r2SCAN+rVV10 predicts that Nb<sub>4</sub>As<sub>3</sub>Se in P-6m2, No. 187 has a cell volume per atom of 18 A^3/atom.
r2SCAN+rVV10 gives KAgAu in Cmcm a cell volume per atom of 25 A^3/atom.
DFT-r2SCAN gives niobium aluminum tin antimonide (Nb<sub>12</sub>AlSnSb<sub>2</sub>) in Fm-3, No. 202 a cell volume per atom of 18 A^3/atom.
r2SCAN+U predicts that LuCu6Ta7O22 in P2/c has a cell volume per atom of 12 A^3/atom.
DFT-PBEsol predicts that intermetallic Ti<sub>2</sub>Pt<sub>9</sub>Sn in P4/mmm, No. 123 has a cell volume per atom of 15 A^3/atom.
DFT-r2SCAN gives Ta<sub>3</sub>Ti<sub>4</sub>C<sub>4</sub>N<sub>3</sub> in R-3m, No. 166 a cell volume per atom of 10 A^3/atom.
DFT-r2SCAN gives BaZnI4 in P21/c a cell volume per atom of 43 A^3/atom.
DFT-r2SCAN gives silver bismuth sulfide (AgBiS<sub>2</sub>) in C2/c, No. 15 a cell volume per atom of 24 A^3/atom. In the lab, AgBiS2 (P-3m1) shows a volume of 22.79 Å³/atom (diffraction).
DFT-r2SCAN predicts that barium lanthanum manganese selenide (BaLa<sub>2</sub>MnSe<sub>5</sub>) in I4/mcm, No. 140 has a cell volume per atom of 28 A^3/atom.
HSE06+D3 gives potassium cadmium gallium telluride (KCd<sub>2</sub>GaTe<sub>4</sub>) in I-42m, No. 121 a cell volume per atom of 32 A^3/atom.
DFT-r2SCAN predicts that gadolinium yttrium copper oxide (GdYCu<sub>2</sub>O<sub>4</sub>) in R-3m, No. 166 has a cell volume per atom of 16 A^3/atom.
DFT-r2SCAN predicts that cesium palladium phosphide (CsPd<sub>2</sub>P<sub>2</sub>) in I4/mmm, No. 139 has a cell volume per atom of 24 A^3/atom.
DFT (LDA) predicts that Y2AsBr2 in R-3m has a cell volume per atom of 26 A^3/atom.
DFT-r2SCAN gives BaSbO<sub>3</sub> in I4/m, No. 87 a cell volume per atom of 15 A^3/atom.
DFT-r2SCAN predicts that AlMgBO<sub>4</sub> in Imma, No. 74 has a cell volume per atom of 8 A^3/atom. In the lab, AlMgBO4 (Pnma) shows a volume of 8.66 Å³/atom (diffraction).
DFT-r2SCAN gives Li<sub>3</sub>Sc<sub>7</sub>Ge<sub>4</sub>Mo<sub>12</sub>S<sub>42</sub> in P1, No. 1 a cell volume per atom of 21 A^3/atom.
DFT-r2SCAN predicts that zinc cobalt telluride (ZnCo<sub>3</sub>Te<sub>4</sub>) in P-43m, No. 215 has a cell volume per atom of 27 A^3/atom.
r2SCANh predicts that LaHSe in P-6m2, No. 187 has a cell volume per atom of 20 A^3/atom.
DFT-PBEsol predicts that intermetallic LiAu in P4/mmm, No. 123 has a cell volume per atom of 14 A^3/atom.
DFT-r2SCAN gives hafnium tantalum carbide (Hf<sub>5</sub>TaC<sub>6</sub>) in C2/m, No. 12 a cell volume per atom of 12 A^3/atom.
HSEsol gives indium tin sulfide (In<sub>4</sub>SnS<sub>4</sub>) in Pa-3, No. 205 a cell volume per atom of 26 A^3/atom.
HSE06+D3 predicts that strontium calcium hydride (Sr<sub>2</sub>CaH<sub>6</sub>) in P-3m1, No. 164 has a cell volume per atom of 15 A^3/atom.
r2SCAN+U gives barium manganese oxide (Ba<sub>3</sub>Mn<sub>2</sub>O<sub>8</sub>) in R-3m, No. 166 a cell volume per atom of 16 A^3/atom. Experimentally, it has a volume of 15.53 Å³/atom (295 K, diffraction).
DFT-r2SCAN predicts that HfZrN in Cmmm has a cell volume per atom of 16 A^3/atom.